Simulation summary

Compound, Symmetry, System, Theory, Volume [Å³/atom], measured
monoclinic NaB2F7, P21, -, GGA-PBE, 16.5, -
AcFe2Ge2, I4/mmm, -, r²SCAN, 19.6, -
BaRh3Pb2, P6/mmm, -, r²SCAN, 22.2, -
tetragonal CsPb2IBr4, I4/mcm, -, r²SCAN+rVV10, 35.5, -
ZnCo2O4, Fd-3m, no spin, r²SCAN+U, 9.4, -
monoclinic Re2SbO6, C2/c, -, GGA-PBE, 12.4, -
tetragonal LaPdGe, I41md, -, r²SCAN, 23.2, -
Y2C, Fd-3m, -, r²SCAN+rVV10, 22.8, Y2C (R-3m): volume 22.71 Å³/atom (diffraction)
rhombohedral ZrGeF6, R-3, -, r²SCAN, 17.1, -
TlNbSe2, P-6m2, -, r²SCAN+rVV10, 22.6, -
rhombohedral LiTh2N3, R-3m, -, r²SCAN, 16.9, -
K3VS4, I-43m, -, GGA-PBE, 29.0, K3VS4 (Pnma): volume 27.56 Å³/atom (diffraction)